[DFT (r2SCAN)] CsTa4WSi10N20 (Amm2): elastic shear modulus = 46 GPa, elastic modulus = 118 GPa
[r2SCAN+U] BaSr3Fe2Ti2O12 (P4/mmm): B0 = 171 GPa
[hybrid DFT (HSE06)] trigonal YIn5(BO3)6 (P-3): computed energy gap including spin-orbit interaction = 4.84 eV
[DFT (r2SCAN)] Sc2Si2O7 (P43212), (001) surface: surface formation energy = 1.30 J m⁻²
[hybrid DFT (HSE06)] triclinic SnMoO4F2 (P-1): computed Eg = 4.31 eV
[DFT (r2SCAN)] hexagonal MnSn (P6/mmm): B0 = 63 GPa
[hybrid DFT (HSE06)] hexagonal InTe (P-6m2): computed min. direct gap = 1.02 eV, computed energy gap including spin-orbit interaction = 0.91 eV; vs experiment: InTe (I4/mcm): band gap 0.22 eV (polycrystal, optical absorption); InTe (tetragonal TlSe-type, I4/mcm): band gap 0.4 eV (77 K, scanning tunnelling spectroscopy)
[DFT (r2SCAN)] monoclinic ordered CaGa1.875Al0.125O4 (Pm): magnetic moment per atom = 0.00 Bohr magnetons per atom
[G0W0@r2SCAN] trigonal CaBi2O6 (P-31m), start: r²SCAN: minimum direct band gap Eg (G0W0 on r2SCAN) = 3.11 eV, ΔEg (direct minus fundamental, G0W0 from r²SCAN) = 0.19 eV
[r2SCAN+rVV10] monoclinic MgZn2Cl6 (C2/c), (201) facet: surface formation energy = 0.33 J m⁻²
[r2SCAN+rVV10] trigonal PbBr2 (P-3m1): elastic shear modulus = 7 GPa, elastic modulus = 19 GPa
[hybrid DFT (HSE06)] Bi10MnTe7 (P3m1): computed Eg = 0.00 eV